{"formula": "bcc tungsten", "xc": "DFT-PBE", "elastic constant C44 [GPa]": 154.1, "Poisson's ratio (Hill average)": 0.283, "longitudinal speed of sound in a polycrystal [km/s]": 5.226, "transverse speed of sound in a polycrystal [km/s]": 2.873, "elastic Debye temperature [K]": 378.2, "experimental value": "C44 157 GPa (single crystal, 298 K), Poisson's ratio 0.28 (bulk), longitudinal speed of sound 5.22 km/s (polycrystal, 295 K), transverse speed of sound 2.9 km/s, Debye temperature 384 K (from elastic constants, T to 0 K)"}
{"formula": "beta-indium monoselenide", "sg": "P6_3/mmc", "xc": "PET-OMat-S+D3(BJ) (machine-learned potential)", "elastic constant C44 [GPa]": 9.30, "Poisson's ratio (Hill average)": 0.281}